Within PBE+D3(BJ), NbPt2S2Te4 [P3m1] ((0001) in-plane biaxial strain of +1%) is found to have a volume of 22.7 Å³/atom. Within DFT (LDA), Ge2SbGaTe5 [P3m1] (+1.5% biaxial strain in the (0001) plane) is found to have a volume of 27.3 Å³/atom. Within Tersoff (force field), ordered Si0.5Ge0.5 [P-6m2] ((10-10) in-plane biaxial strain of +2.4%) is found to have a volume of 22.0 Å³/atom. rutile vanadium(IV) oxide [P42/mnm] (at 2.5 GPa) was studied in DFT (LDA), where its volume equals 9.2 Å³/atom. Measurements on VO2 (P42/mnm) at ambient pressure find a volume of 9.77 Å³/atom (diffraction). FeCoPtNi [Pmmm] (+1.5% uniaxial strain along [010]) was studied in MACE-MPA-0 (machine-learned potential), where its volume equals 12.7 Å³/atom. Mo2Pt3 [P-3m1] was studied in MACE-MPA-0 (machine-learned potential), where its volume equals 15.9 Å³/atom. h-magnesium monoxide was studied in DFT-PBEsol, where its volume equals 11.1 Å³/atom. When MgO (Fm-3m) is measured, the volume is 9.35 Å³/atom (300 K, diffraction). simple cubic germanium was studied in DFT-r2SCAN, where its volume equals 19.1 Å³/atom. Measurements on Ge (Fd-3m) find a volume of 22.64 Å³/atom (298 K, diffraction).